Compound & Symmetry & System & measured & Method & Remark & Result \\
\hline
OsPS & P21/c & - & - & r²SCAN+rVV10 & - & magnetization M 0.0 Bohr magnetons per atom \\
GeSi$_{2}$Se$_{6}$ & C2/c, No. 15 & - & - & r2SCAN & - & calculated density 4.13 g/cc; energy above the convex hull of competing phases 65 meV atom⁻¹; atomization energy per atom 3.54 eV/atom \\
24R-silicon carbide & - & - & band gap = 2.73 eV (24R, indirect, exciton energy gap, free-exciton binding energy not added, low temperature, optical absorption and luminescence) & HSE06 & - & theoretical E$_{gap}$ 2.6 eV \\
angelellite (Fe$_{4}$O$_{3}$(AsO$_{4}$)$_{2}$) & - & - & - & HSE06 fit to orders, Monte Carlo & classical, and 99 K with the quantum factor & Néel point from a fit to magnetic orders with the HSE06 hybrid functional 71 K \\
CrB-type manganese monoboride & - & - & saturation moment per atom = 0.77 μB (10 K, vibrating-sample magnetometry) & r2SCAN & - & magnetization M 1.0 Bohr magnetons per atom \\
SrYScTe$_{4}$ & Pnma, No. 62 & - & - & diffusion Monte Carlo on cohesion (with LDA's fixed nodes, against r²SCAN+rVV10) & - & cohesive energy correction ΔE$_{coh}$ from diffusion quantum Monte Carlo -0.04 eV/atom \\
Zr$_{2}$ReIn & P4/mmm, No. 123 & - & - & r2SCAN & the crystal is unstable & energy liberated on incorporation of H$_{2}$ 2.32 eV per molecule \\
chalcopyrite lithium indium sulfide & I$\bar{4}$2d, No. 122 & spin-restricted & - & r²SCAN+rVV10 & - & formation energy per atom -1.1 eV/atom \\